Crystal & System & expt. & Functional & Calculated smallest direct gap [eV] \\
\hline
rhombohedral double perovskite Ba$_{2}$BiTaO$_{6}$ & -1.6% equibiaxial strain in (0001) & Ba2BiTaO6 (R-3): band gap 3.2 eV (film, 40 nm, optical absorption) & B3LYP+D3(BJ)-ATM & 4.083 \\